First-principles data

Formula, Space group, Method, V/N [Å3/atom], experimental value
BaBeGe2S6, C2, r²SCANh, 26.7, -
ScAuGe, "P6_3mc, hexagonal", DFT-PBE, 19.0, volume = 18.34 Å³/atom (diffraction)
VMnNi2Sb2, R3m, DFT-r2SCAN, 16.9, -
BaAg2CdSb2, R-3m, r²SCAN+rVV10, 27.6, -
ordered K0.75Na0.25At, "Pm-3m, cubic", DFT-r2SCAN, 45.7, -
ZrBr, R3m, DFT-PBE, 27.8, ZrBr (R-3m): volume = 24.86 Å³/atom (diffraction)
chlorotrifluorosilane, "P2_1/c, monoclinic", r²SCAN+rVV10, 17.6, -
RbMo3S3, "P6_3/m, hexagonal", DFT-r2SCAN, 22.7, -
magnesium chloride, "P-3m1, trigonal", DFT-PBE, 26.5, volume = 22.68 Å³/atom (diffraction)
RbNaFeO(PO4), "P2_1/m, monoclinic", DFT-r2SCAN, 16.4, -
ScNbI7, "C2/m, monoclinic", r²SCAN+rVV10, 36.5, -
Ba2AgRuO5, "P4/mmm, tetragonal", DFT-r2SCAN, 15.3, -